Simulation summary

| crystal | symmetry | system | theory | remark | result | measured |
|---|---|---|---|---|---|---|
| CaMnF5 (calcium manganese fluoride) | C2/c, No. 15 | - | r2SCAN+U | - | net moment 0.00 μB per atom | - |
| ordered MgSe0.8S0.2 | Immm, No. 71 | - | the RPA on the bulk modulus (on r2SCAN's orbitals) | - | bulk modulus by the RPA 72.9 GPa | - |
| Ti2VO5 | C2/c | - | r2SCAN meta-GGA | - | density 4.46 g/cm³; energy above competing phases 5 meV/atom; cohesive energy 6.63 eV/atom | - |
| MgHgSi2As4 | I-4 | - | G0W0 with spin-orbit coupling | - | theoretical band gap 1.60 eV | - |
| popovite (As2Cu5O10) | - | - | r2SCAN meta-GGA | - | bulk modulus 93 GPa | - |
| LiAl5S8 (lithium aluminum sulfide) | F-43m, No. 216 | - | r2SCAN meta-GGA | - | energy of formation -1.30 eV per atom | - |
| CaV4O6 (calcium vanadium oxide) | P21/m, No. 11 | - | r2SCAN+U | - | lead of the best altermagnetic order over the best other -138.8 meV per magnetic atom | - |
| LaNi3Rh2 intermetallic | Cmmm, No. 65 | - | r2SCAN meta-GGA | the magnetic order is undecided | net moment 0.00 μB per atom | - |
| chalcopyrite magnesium silicon arsenide | I-42d, No. 122 | - | DD-r2SCANH with spin-orbit coupling | - | excess of the least direct gap over the band gap by DD-r2SCANH 0.00 eV | - |
| LiVTe2 (lithium vanadium telluride) | C2/m, No. 12 | double counting: fixed, bands: r2scan, kelvin: 600 | r2SCAN+DMFT at 600 K with a fixed double counting, paramagnetic | - | paramagnet's gap by DMFT 0.0 eV; lasting local moment by DMFT 2.26 μB; instantaneous local moment by DMFT 2.616 μB | - |
| ordered MgSe0.5S0.5 | R3m, No. 160 | - | HSE06 hybrid DFT | - | theoretical least direct gap 3.73 eV | - |
| FKO6Te3 | R-3, No. 148 | - | r2SCAN meta-GGA | - | net moment 0.00 μB per atom | - |
| SrV10O15 | Cmce | double counting: fixed, bands: r2scan, kelvin: 600 | r2SCAN+DMFT at 600 K with a fixed double counting | - | magnetic ions' share of the states at the poorer edge of the gap by DMFT, taken as 0 if there is no gap or a wide band sets it 0.00 % | - |
| TlSeS | C2 | - | r2SCAN+rVV10 | - | volume 26.9 Å³ per atom | - |
| antifluorite dirubidium selenide | - | - | HSE06 hybrid DFT | - | theoretical band gap 2.67 eV | - |
| pyrochlore Eu2Mo2O7 | - | - | r2SCAN meta-GGA | - | energy of formation -2.68 eV per atom | - |
| SrCu2O3 (strontium copper oxide) | Cmmm, No. 65 | - | r2SCANh | - | band gap by r2SCANh 2.29 eV; excess of the least direct gap over the band gap by r2SCANh 0.48 eV | - |
| Sr2Ru3O8 (strontium ruthenium oxide) | C2/m, No. 12 | - | r2SCAN+U | - | bulk modulus 127 GPa | - |
| BaSc2F8 | C2 | (403) surface | r2SCAN meta-GGA | - | surface energy 0.55 J/m² | - |
| Ta4BeB3 (tantalum beryllium boride) | Pmm2, No. 25 | - | r2SCAN meta-GGA | - | density of B p states at the Fermi level 0.0148 per eV per atom of any kind | - |
| antiperovskite AlNSc3 | - | - | r2SCAN meta-GGA | - | shear modulus 94 GPa; Young's modulus 222 GPa | Young's modulus 249 GPa (cubic) |
| dicopper tin trisulfide (Cu2SnS3) | Cc, No. 9 | - | r2SCAN+rVV10 | - | energy of formation -0.43 eV per atom | formation enthalpy -263.8 kJ/mol (powder, measured enthalpy of 2CuS + SnS reaction) |
| full-Heusler Cu2MnSn | - | - | r2SCAN meta-GGA | - | density 8.38 g/cm³; energy above competing phases 71 meV/atom; cohesive energy 3.56 eV/atom; states at Fermi level 0.25 per eV per atom | - |
| Ga4GeS4 | Pa-3 | (210) surface | r2SCAN meta-GGA | - | surface energy 0.71 J/m² | - |
| FeB2 | Pnma | - | r2SCAN meta-GGA | - | bulk modulus 327 GPa | - |
| Ga2O5Si | Pnnm, No. 58 | - | r2SCAN meta-GGA | - | mean linear thermal expansion at 300 K in the full quasi-harmonic approximation by r2SCAN 8.0 10⁻⁶/K; share of the positive part of the expansion at 300 K that modes with a negative Grüneisen parameter cancel, by r2SCAN 1 % | - |
| beta-plumbous oxide | Pbcm, No. 57 | - | G0W0 from r2SCAN (with r2SCAN's spin-orbit coupling added) | - | theoretical least direct gap by G0W0 with spin-orbit coupling 3.42 eV; theoretical excess of the least direct gap over the band gap by G0W0 with spin-orbit coupling 0.33 eV | - |
| CdCu2SSe3Sn | Cm, No. 8 | - | r2SCAN meta-GGA | - | bulk modulus 63 GPa | - |
| BGSe (BaGa4Se7) | Pc, No. 7 | (012) surface plane | r2SCAN meta-GGA | - | surface energy 0.40 J/m² | - |
| VCo | Pm-3m | - | r2SCAN meta-GGA | - | bulk modulus 209 GPa | - |
| Mn2Al3Si2 | Cm | (001) surface | r2SCAN meta-GGA | - | surface energy 1.43 J/m² | - |
| B2Fe5Si | I4/mcm, No. 140 | - | r2SCAN+DMFT at 600 K with a fixed double counting, paramagnetic | - | paramagnet's gap by DMFT 0.0 eV; largest instantaneous local moment along one axis by DMFT 1.86 μB; paramagnet's largest lasting local moment along one axis by DMFT 0.76 μB | band gap 0 eV (metallic, no gap) |